Calculations on AgPtCuAl5 [P4mm] (+1.5% uniaxial strain along [001]) with HSE12 yield a calculated band gap E_g of 0.00 eV. Calculations on In₃GaAl₂As₆ [#8] (under biaxial strain of +2.4% in the (001) plane) with HSE yield a calculated minimum direct band gap of 0.931 eV, a median of the optical transition energies of 4.584 eV, an energy relative to the unstrained structure of 10.19 meV per atom and an avg. in-plane stress (+ = tension) of 2.658 GPa. Calculations on CsLiTeBr₄Cl₂ [#5] (2 GPa) with HSE (remark: doubtful: two programs disagree under PBEsol) yield a m_h* (harmonic average over directions) of 3.182 mₑ. Calculations on CaCuO2 [Cmmm] with GGA-PBEsol yield a Debye temperature Θ_D from the average sound velocity of 453.6 K. With GAM, we obtain for Hg₅Cu₃ [#123] (remark: doubtful: it relaxed to a cell whose proportions differ from the given one's by over 8%) an atomic volume of 20.4 Å³ per atom. Calculations on LiZrPdIn [P4/nmm] with MACE-MPA-0 (machine-learned potential) (remark: without LO-TO splitting) yield an ω_max(Γ) of 334 1/cm. Calculations on Ga₄Al₂As₃Sb₃ [#156] with r²SCAN yield a length of lattice vector a of 4.184 angstrom, a c of 20.53 angstrom, a crystallographic density D_x of 4.924 g cm⁻³ and a ⟨d_NN⟩ of 2.519 angstrom. With GGA-PBEsol, we obtain for FrKGaAgCl6 [F-43m] a Hill-averaged shear modulus G_H of 12.23 GPa, a Hill-averaged Young's modulus of 32.82 GPa, an elastic stiffness coefficient c11 of 52.50 GPa, an elastic stiffness coefficient c12 of 25.81 GPa and an elastic stiffness coefficient c44 of 11.53 GPa. With HSE, we obtain for CaPb₃ [#221] an atomic volume of 29.7 Å³ per atom. When CaPb3 (Pm-3m) is measured, the volume is 29.25 Å³/atom (diffraction). Calculations on VCrPt₆ [#123] ((001)-plane biaxial strain: +1.5%, cell clamped out of plane) with HSE yield a magnetization M of 0.48 μB/atom. With SevenNet-l3i5 (machine-learned potential), we obtain for VCrMoMn [P42/mmc] an atomic volume of 12.9 Å³ per atom. Calculations on Pt₅AlGe [#123] with HSE (remark: without LO-TO splitting) yield an ω_max(Γ) of 250 1/cm.